{"formula": "AgZn", "sg": "P4/mmm", "case": "starting from the P4/mmm structure", "xc": "MACE-MPA-0 (machine-learned potential)", "remark": "doubtful", "G_Hill [GPa]": 19.88, "Hill Young's modulus E_H [GPa]": 55.44, "stiffness matrix element C11 [GPa]": 92.98, "stiffness matrix element C12 [GPa]": 84.49, "stiffness matrix element C44 [GPa]": 47.83, "Poisson's ratio (Voigt–Reuss–Hill average)": 0.394}
{"formula": "Hf2CoNi3Si4", "sg": "C222", "xc": "MACE-MPA-0 (machine-learned potential)", "G_Hill [GPa]": 81.85, "Hill Young's modulus E_H [GPa]": 211.0, "Poisson's ratio (Voigt–Reuss–Hill average)": 0.289, "polycrystalline P-wave velocity [km/s]": 5.665, "transverse sound velocity v_t of the polycrystalline aggregate [km/s]": 3.086, "Debye temperature derived from elastic moduli [K]": 429.2}
{"formula": "TaCoCr", "sg": "P3m1", "xc": "MACE-MPA-0 (machine-learned potential)", "G_Hill [GPa]": 58.70, "Hill Young's modulus E_H [GPa]": 159.7, "stiffness matrix element C11 [GPa]": 281.2, "stiffness matrix element C12 [GPa]": 162.8, "stiffness matrix element C13 [GPa]": 126.3, "stiffness matrix element C33 [GPa]": 314.9}
{"formula": "BaTaO3", "sg": "Pm-3m", "xc": "MACE-MPA-0 (machine-learned potential)", "G_Hill [GPa]": 72.08, "Hill Young's modulus E_H [GPa]": 188.4, "stiffness matrix element C11 [GPa]": 297.0, "stiffness matrix element C12 [GPa]": 95.18, "stiffness matrix element C44 [GPa]": 57.40, "Poisson's ratio (Voigt–Reuss–Hill average)": 0.307}
{"formula": "Ba2ZrHfO6", "sg": "P4/mmm", "xc": "PET-MAD-S 1.6 (machine-learned potential)", "G_Hill [GPa]": 103.0, "Hill Young's modulus E_H [GPa]": 253.8, "stiffness matrix element C11 [GPa]": 324.0, "stiffness matrix element C12 [GPa]": 74.29, "stiffness matrix element C13 [GPa]": 74.47, "stiffness matrix element C33 [GPa]": 323.1}
{"formula": "Al4P2AsSb", "sg": "P-42m", "xc": "PET-OMAD-S (machine-learned potential)", "G_Hill [GPa]": 35.75, "Hill Young's modulus E_H [GPa]": 91.53, "stiffness matrix element C11 [GPa]": 102.4, "stiffness matrix element C12 [GPa]": 54.21, "stiffness matrix element C13 [GPa]": 52.73, "stiffness matrix element C33 [GPa]": 100.5}
{"formula": "Sc2InN3", "sg": "P-3m1", "xc": "DFT-PBE", "G_Hill [GPa]": 114.4, "Hill Young's modulus E_H [GPa]": 285.0, "stiffness matrix element C11 [GPa]": 374.9, "stiffness matrix element C12 [GPa]": 103.9, "stiffness matrix element C13 [GPa]": 89.41}
{"formula": "Ga4Al4As7Sb", "sg": "Pm", "xc": "PET-OMAD-S (machine-learned potential)", "G_Hill [GPa]": 35.75, "Hill Young's modulus E_H [GPa]": 90.20}
{"formula": "SnGe2SiO8", "sg": "C2/m", "xc": "rigid-ion Morse (force field)", "G_Hill [GPa]": 143.3, "Hill Young's modulus E_H [GPa]": 364.7, "Poisson's ratio (Voigt–Reuss–Hill average)": 0.272, "polycrystalline P-wave velocity [km/s]": 8.754, "transverse sound velocity v_t of the polycrystalline aggregate [km/s]": 4.898, "Debye temperature derived from elastic moduli [K]": 760.4}
{"formula": "Al4SbAs3", "sg": "P-43m", "xc": "GFN1-xTB (tight binding)", "G_Hill [GPa]": 13.53, "Hill Young's modulus E_H [GPa]": 38.07, "stiffness matrix element C11 [GPa]": 88.60, "stiffness matrix element C12 [GPa]": 57.76, "stiffness matrix element C44 [GPa]": 12.40}
{"formula": "CdZnMn4O8", "sg": "F222", "xc": "MACE-MPA-0 (machine-learned potential)", "remark": "doubtful", "G_Hill [GPa]": 45.29, "Hill Young's modulus E_H [GPa]": 121.3, "Poisson's ratio (Voigt–Reuss–Hill average)": 0.339, "polycrystalline P-wave velocity [km/s]": 6.007, "transverse sound velocity v_t of the polycrystalline aggregate [km/s]": 2.966, "Debye temperature derived from elastic moduli [K]": 431.7}
{"formula": "Ti3Co2Al2", "sg": "C2/m", "xc": "MACE-MPA-0 (machine-learned potential)", "G_Hill [GPa]": 36.41, "Hill Young's modulus E_H [GPa]": 100.8}
{"formula": "HfZrSnSe6", "sg": "P3m1", "xc": "PET-OMat-S+D3(BJ) (machine-learned potential)", "G_Hill [GPa]": 24.25, "Hill Young's modulus E_H [GPa]": 60.11, "stiffness matrix element C11 [GPa]": 110.9, "stiffness matrix element C12 [GPa]": 28.90, "stiffness matrix element C13 [GPa]": 11.91, "stiffness matrix element C33 [GPa]": 50.36}
{"formula": "wurtzite InSb", "sg": "P63mc", "case": "B4-type starting model", "xc": "vdW-DF-C09", "remark": "doubtful", "G_Hill [GPa]": 16.94, "Hill Young's modulus E_H [GPa]": 44.78, "stiffness matrix element C11 [GPa]": 65.60, "stiffness matrix element C12 [GPa]": 35.82, "stiffness matrix element C13 [GPa]": 23.10, "stiffness matrix element C33 [GPa]": 81.76, "experiment": "InSb (F-43m): shear modulus 22.1 GPa (isotropic average of measured elastic constants); InSb (zincblende, F-43m): Young's modulus 61.9 GPa (isotropic polycrystal average)"}
{"formula": "WSbBi", "sg": "Pmn21", "xc": "PET-OMAD-S (machine-learned potential)", "remark": "doubtful: it relaxed to a cell whose proportions differ from the given one's by over 8%", "G_Hill [GPa]": 48.78, "Hill Young's modulus E_H [GPa]": 126.5}
{"formula": "In2GaAlO6", "sg": "Cm", "xc": "SevenNet-l3i5 (machine-learned potential)", "G_Hill [GPa]": 30.07, "Hill Young's modulus E_H [GPa]": 82.53, "Poisson's ratio (Voigt–Reuss–Hill average)": 0.372, "polycrystalline P-wave velocity [km/s]": 5.105, "transverse sound velocity v_t of the polycrystalline aggregate [km/s]": 2.304, "Debye temperature derived from elastic moduli [K]": 334.4}
{"formula": "WO3", "sg": "Pm-3m", "xc": "DFT-r2SCAN", "G_Hill [GPa]": 136.6, "Hill Young's modulus E_H [GPa]": 348.3, "structural energy difference relative to the P6/mmm form [meV/atom]": -0.57, "Poisson's ratio (Voigt–Reuss–Hill average)": 0.275, "polycrystalline P-wave velocity [km/s]": 7.916, "transverse sound velocity v_t of the polycrystalline aggregate [km/s]": 4.409}
{"formula": "LaEuO3", "sg": "P3m1", "xc": "MACE-MPA-0 (machine-learned potential)", "G_Hill [GPa]": 36.02, "Hill Young's modulus E_H [GPa]": 96.65, "stiffness matrix element C11 [GPa]": 168.4, "stiffness matrix element C12 [GPa]": 95.92, "stiffness matrix element C13 [GPa]": 71.90, "stiffness matrix element C33 [GPa]": 121.7}
{"formula": "NaSr2SiBr", "sg": "P4mm", "xc": "PET-MAD-S 1.6 (machine-learned potential)", "G_Hill [GPa]": 9.10, "Hill Young's modulus E_H [GPa]": 22.67, "stiffness matrix element C11 [GPa]": 53.48, "stiffness matrix element C12 [GPa]": 6.11, "stiffness matrix element C13 [GPa]": -0.17, "stiffness matrix element C33 [GPa]": 25.65}
{"formula": "HfZrMn2Si2", "sg": "P-62m", "xc": "SevenNet-l3i5 (machine-learned potential)", "G_Hill [GPa]": 52.47, "Hill Young's modulus E_H [GPa]": 137.9, "stiffness matrix element C11 [GPa]": 190.2, "stiffness matrix element C12 [GPa]": 82.90, "stiffness matrix element C13 [GPa]": 107.1, "stiffness matrix element C33 [GPa]": 142.2}
{"formula": "Sn4GeS3Te2", "sg": "Cm", "xc": "PET-MAD-S 1.6 (machine-learned potential)", "remark": "doubtful: it relaxed to a cell whose proportions differ from the given one's by over 8%", "G_Hill [GPa]": 17.30, "Hill Young's modulus E_H [GPa]": 43.22, "Poisson's ratio (Voigt–Reuss–Hill average)": 0.249, "polycrystalline P-wave velocity [km/s]": 3.101, "transverse sound velocity v_t of the polycrystalline aggregate [km/s]": 1.792, "Debye temperature derived from elastic moduli [K]": 195.7}
{"formula": "CoFe2Pt", "sg": "P4/mmm", "xc": "SevenNet-l3i5 (machine-learned potential)", "remark": "not the ground state", "G_Hill [GPa]": 71.92, "Hill Young's modulus E_H [GPa]": 195.7, "highest zone-center phonon frequency of the computed cell [cm⁻¹]": 251.8, "Poisson's ratio (Voigt–Reuss–Hill average)": 0.361}
{"formula": "SrTaSbO6", "sg": "F-43m", "xc": "SevenNet-0+D3(BJ) (machine-learned potential)", "G_Hill [GPa]": 104.9, "Hill Young's modulus E_H [GPa]": 265.3, "stiffness matrix element C11 [GPa]": 403.6, "stiffness matrix element C12 [GPa]": 80.34, "stiffness matrix element C44 [GPa]": 77.97, "Poisson's ratio (Voigt–Reuss–Hill average)": 0.265}
{"formula": "AuInSn2", "sg": "P-3m1", "xc": "PET-OMat-S (machine-learned potential)", "G_Hill [GPa]": 6.76, "Hill Young's modulus E_H [GPa]": 18.85, "stiffness matrix element C11 [GPa]": 44.10, "stiffness matrix element C12 [GPa]": 33.43, "stiffness matrix element C13 [GPa]": 25.07, "stiffness matrix element C33 [GPa]": 28.04}
{"formula": "FeNi2Cu", "sg": "R3m", "xc": "EAM (force field)", "G_Hill [GPa]": 60.14, "Hill Young's modulus E_H [GPa]": 158.6, "stiffness matrix element C11 [GPa]": 263.8, "stiffness matrix element C12 [GPa]": 103.1, "stiffness matrix element C13 [GPa]": 74.53, "stiffness matrix element C33 [GPa]": 281.0}
{"formula": "CaAl2Si2-type BaCd2As2", "xc": "DFT-r2SCAN", "G_Hill [GPa]": 29.80, "Hill Young's modulus E_H [GPa]": 74.65, "stiffness matrix element C11 [GPa]": 96.84, "stiffness matrix element C12 [GPa]": 29.09, "stiffness matrix element C13 [GPa]": 28.49}
{"formula": "WMoN2", "sg": "P-3m1", "xc": "MACE-MPA-0 (machine-learned potential)", "G_Hill [GPa]": 221.3, "Hill Young's modulus E_H [GPa]": 570.6, "stiffness matrix element C11 [GPa]": 727.0, "stiffness matrix element C12 [GPa]": 348.9, "stiffness matrix element C13 [GPa]": 242.9, "stiffness matrix element C33 [GPa]": 938.2}
{"formula": "In3Ga2As2Sb3", "sg": "R3m", "xc": "PET-OMAD-S (machine-learned potential)", "G_Hill [GPa]": 21.64, "Hill Young's modulus E_H [GPa]": 56.27, "stiffness matrix element C11 [GPa]": 74.55, "stiffness matrix element C12 [GPa]": 30.70, "stiffness matrix element C13 [GPa]": 29.87, "stiffness matrix element C33 [GPa]": 93.95}
{"formula": "Zn7S6Se", "sg": "R3m", "xc": "SevenNet-l3i5 (machine-learned potential)", "G_Hill [GPa]": 28.44, "Hill Young's modulus E_H [GPa]": 74.93, "stiffness matrix element C11 [GPa]": 114.1, "stiffness matrix element C12 [GPa]": 49.28, "stiffness matrix element C13 [GPa]": 41.56, "stiffness matrix element C33 [GPa]": 122.2}
{"formula": "V3CdN", "sg": "Pm-3m", "xc": "SevenNet-0 (machine-learned potential)", "G_Hill [GPa]": 62.05, "Hill Young's modulus E_H [GPa]": 169.6, "stiffness matrix element C11 [GPa]": 340.6, "stiffness matrix element C12 [GPa]": 146.9, "stiffness matrix element C44 [GPa]": 45.71, "Poisson's ratio (Voigt–Reuss–Hill average)": 0.366}
{"formula": "ZrNbSi4", "sg": "P2/c", "xc": "SevenNet-0 (machine-learned potential)", "G_Hill [GPa]": 50.93, "Hill Young's modulus E_H [GPa]": 136.1, "Poisson's ratio (Voigt–Reuss–Hill average)": 0.336, "polycrystalline P-wave velocity [km/s]": 6.285, "transverse sound velocity v_t of the polycrystalline aggregate [km/s]": 3.126, "Debye temperature derived from elastic moduli [K]": 416.7}
{"formula": "NaNbO3", "sg": "R3c", "xc": "PET-OMAD-S (machine-learned potential)", "G_Hill [GPa]": 52.71, "Hill Young's modulus E_H [GPa]": 136.5, "stiffness matrix element C11 [GPa]": 204.1, "stiffness matrix element C12 [GPa]": 72.60, "stiffness matrix element C13 [GPa]": 64.01, "stiffness matrix element C33 [GPa]": 188.7}